Calculated properties

| formula | symmetry | case | theory | average volume per atom [Å³/atom] | expt. |
|---|---|---|---|---|---|
| tetragonal NiCoYB2 | I-4m2, tetragonal | - | hybrid DFT (HSE06) | 11.6 | - |
| rhombohedral perovskite AlBiO3 | - | under biaxial strain of +2.4% in the (11-20) plane | optB88-vdW | 11.9 | - |
| tetragonal ZnGa6La | P4/mmm, tetragonal | - | DFT (PBEsol) | 19.0 | - |
| rhombohedral Cd4HgSTe4 | R3m, rhombohedral | - | PET-MAD-S 1.6 (machine-learned potential) | 33.2 | - |
| cubic HgMg2Ge | Fm-3m, cubic | - | DFT (r2SCAN) | 19.9 | - |
| scheelite-type ScVO4 | I41/a | - | DFT (LDA) | 9.9 | ScVO4 (I41/amd): volume 11.72 Å³/atom (diffraction) |
| orthorhombic WTa2Ge6 | C222, orthorhombic | - | r2SCAN+rVV10 | 15.7 | - |
| trigonal GaSrSb | P3m1, trigonal | - | revTPSS | 29.0 | - |
| trigonal AlSc2F9 | P-3m1, trigonal | - | DFT (r2SCAN) | 14.7 | - |
| tetragonal Cu8Ge | I4/mmm, tetragonal | - | DFT (PBEsol) | 11.7 | - |
| tetragonal NiPtNb2 | P4/mmm, tetragonal | - | hybrid DFT (HSE06) | 15.0 | - |
| clinoenstatite-type MgGeO3 | - | - | DFT (r2SCAN) | 10.9 | volume 10.88 Å³/atom (293 K, diffraction) |
| cubic SnPd2Y | Fm-3m, cubic | at 2.5 gigapascals | PET-OMAD-S (machine-learned potential) | 18.3 | SnPd2Y (Fm-3m) at ambient pressure: volume 18.96 Å³/atom (diffraction) |
| cubic RhTiAs | F-43m, cubic | +2% uniaxial strain parallel to [111] | SCAN+rVV10 | 16.5 | unstrained RhTiAs (Pnma): volume 14.88 Å³/atom (diffraction) |
| AgMn2InTe4 | I-42m | +1.5% biaxial strain in the (001) plane | DFT (r2SCAN) | 32.9 | - |
| rhombohedral V6C3N | R3, rhombohedral | - | r2SCAN+SOC | 10.0 | - |